[hybrid DFT (HSE06)] LaPO4 [I41/a]: computed Eg (direct) = 7.046 eV, mh* (harmonic average over directions) = 2.486 m_0; vs experiment: LaPO4 (P21/c): optical gap = 8.0 eV (host exciton creation energy near 10 K)
[DFT (PBEsol)] hafnium gallium carbide (Hf5Ga2C3) [R-3m], +0.8% biaxial strain in the (10-10) plane: near-Fermi-level density of states (DOS, window half-width ≈ 0.2 eV) = 0.260 states/eV per atom, total energy per atom referenced to zero strain = 2.097 meV per atom, direction-averaged in-plane stress σip (positive for tension) = 2.784 GPa
[DFT (PBEsol)] platinum nickel germanide (Pt5NiGe3) [Amm2], at 3 GPa: volume = 14.5 A^3/atom
[revTPSS] NiCo2Al3 intermetallic [I4/mmm]: near-Fermi-level density of states (DOS, window half-width ≈ 0.4 eV) = 0.447 states/eV per atom, spin polarization near EF = 16.25 %, largest local spin magnetic moment μ_spin = 0.658 Bohr magnetons
[PET-OMAD-S (machine-learned potential)] Be3Cd2S3Se2 [Imm2]: lowest Γ-point phonon frequency excluding acoustic modes (imaginary reported as negative) = 43.20 1/cm
[r2SCAN+D3(BJ)] C4Cl3CoO4Si [R3]: effective mass of electrons = 6.61 m_0
[optB88-vdW] tungsten germanide (WGe2) [Fddd]: volume = 15.6 A^3/atom
[HSE06+D3(BJ)] mercury sulfide (HgS) [P63/mmc]: volume = 20.6 A^3/atom; vs experiment: HgS (F-43m): volume = 25.05 Å³/atom (diffraction)
[PET-MAD-S 1.6 (machine-learned potential)] rubidium technetium fluoride (Rb2TcF6) [P-3m1]: volume = 16.1 A^3/atom; vs experiment: volume = 16.21 Å³/atom (200 K, diffraction)
[DFT (PBEsol)] Hg2Mg4S5Se [P3m1]: computed Eg (direct) = 0.385 eV
[SevenNet-0 (machine-learned potential)] Ba6CdBiSb [P-6]: heat of formation = -0.76 eV per atom
[DFT (PBEsol)] ordered Sn0.1Ge0.3Si0.6 [Imm2]: GH = 49.20 GPa, isotropic Young's modulus in the Voigt–Reuss–Hill (VRH) scheme = 122.3 GPa, Poisson's ratio (Hill) = 0.243, Vickers hardness predicted by an empirical model = 7.430 GPa, polycrystalline longitudinal sound velocity = 6.164 km s⁻¹, aggregate shear-wave velocity VS = 3.593 km s⁻¹
[hybrid DFT (HSE06)] Ag2KPCl6 [R3], +2% biaxial strain in the (0001) plane (remark: doubtful): mh* (harmonic average over directions) = 2.085 m_0
[TASK] barium molybdenum oxide (BaMoO4) [I41/a], at 16 GPa (remark: doubtful): effective mass of electrons = 2.39 m_0
[vdW-DF-C09] triclinic WCuO4, +2% uniaxial strain along [001]: near-Fermi-level density of states (DOS, window half-width ≈ 0.4 eV) = 0.381 states/eV per atom
[DFT (PBEsol)] Sn5SSe3Te [I4mm], at 1 GPa: volume = 26.4 A^3/atom
[DFT (r2SCAN)] Ge2Si3C2 [R3m], at 1.5 GPa: volume = 14.8 A^3/atom
[DFT (LDA)] Pt7In intermetallic [Fm-3m] (remark: doubtful): near-Fermi-level density of states (DOS, window half-width ≈ 0.2 eV) = 1.071 states/eV per atom
[PET-OMat-S (machine-learned potential)] FeRh4AgGa2 intermetallic [P4/mmm]: lowest Γ-point phonon frequency excluding acoustic modes (imaginary reported as negative) = 79.89 1/cm
[DFT (PBEsol)] GaIn2P2As [I4mm]: volume = 20.0 A^3/atom
[SCAN+rVV10] NpAl3 intermetallic [Pm-3m], +1.5% uniaxial strain along [110] (remark: not the ground state): near-Fermi-level density of states (DOS, window half-width ≈ 0.2 eV) = 2.098 states/eV per atom, average electron speed at the Fermi level = 1.239 10⁵ m/s, spin polarization near EF = 77.82 %, largest local spin magnetic moment μ_spin = 3.821 Bohr magnetons, total energy per atom referenced to zero strain = 2.208 meV per atom, uniaxial stress (+ tensile, − compressive) = 2.439 GPa; vs experiment: unstrained NpAl3 (Pm-3m): ordered moment = 1.3 μB (polycrystal, for Np, neutron diffraction and 237Np Mössbauer spectroscopy)
[DFT (r2SCAN)] lead germanide (PbGe3) [P-4m2], on the lattice of SnGe3: avg. NN distance rNN = 2.517 Å, mean Pb-site bond distance (CN = 4) = 2.648 Å
[DFT (PBEsol)] palladium platinum antimonide (PdPt2Sb2) [R-3m], +2% uniaxial strain along [11-20]: computed E_gap = 0.00 eV
[r2SCAN+D3(BJ)] 3R-MoSe2 [R3m]: volume = 20.5 A^3/atom